DFT results

orthorhombic K3Na2Mn3F12 (potassium sodium manganese fluoride) (#25); r²SCAN+U; mean atomic volume: 14.3 Å3/atom
monoclinic SrMg2Al2N4 (strontium magnesium aluminum nitride) (#8); r²SCAN; mass density: 3.69 g/cm^3; cohesive energy (E_coh): 4.76 eV/atom
petalite (AlLiSi4O10); diffusion Monte Carlo on cohesion (with LDA's fixed nodes, against r²SCAN); DMC correction to the cohesive energy: 0.06 eV/atom
rocksalt CoO; r²SCAN+U; magnetization M: 0.00 Bohr magnetons per atom
cubic double perovskite MoCaBa2O6; r²SCANh; calculated electronic band gap: 3.32 eV
Tl4TbTe5 (R-3m); r²SCAN; mass density: 7.86 g/cm^3; energy relative to competing phases: 58 meV/atom; electronic density of states at the Fermi level N(EF): 0.38 per eV per atom
Na4NiO4 (P-1); r²SCAN; largest atom-resolved magnetic moment: 1.99 Bohr magnetons; saturation magnetization: 0.00 T; E(lowest non-FM order) − E(FM): -11 meV per magnetic atom
cubic perovskite CaCsCl3 (#221); r²SCAN; bulk modulus K: 28 GPa; vs experimental value: bulk modulus 25.3 GPa (cubic perovskite, 290 K, high-pressure neutron powder diffraction)
orthorhombic W2FeCoSi2 (tungsten iron cobalt silicide) (#40), without spin polarization; r²SCAN; shear modulus μ: 170 GPa; Young's modulus: 430 GPa
cubic ordered Rb0.5K1.5S (#224); r²SCAN+rVV10; mass density: 2.14 g/cm^3; energy relative to competing phases: 20 meV/atom; cohesive energy (E_coh): 2.87 eV/atom
hexagonal CsV3Sn4Sb (cesium vanadium tin antimonide) (#191); the learned potential PET-OMATPES, at its own relaxed structure and not DFT's; average atomic volume at the MLIP-relaxed geometry: 28.25 Å3/atom; formation energy (MLIP relaxation, no DFT): -0.165 eV/atom; MLIP hull distance at the MLIP-optimized geometry: 66 meV/atom
monoclinic MoOsIr intermetallic (#11); r²SCAN; bulk modulus K: 362 GPa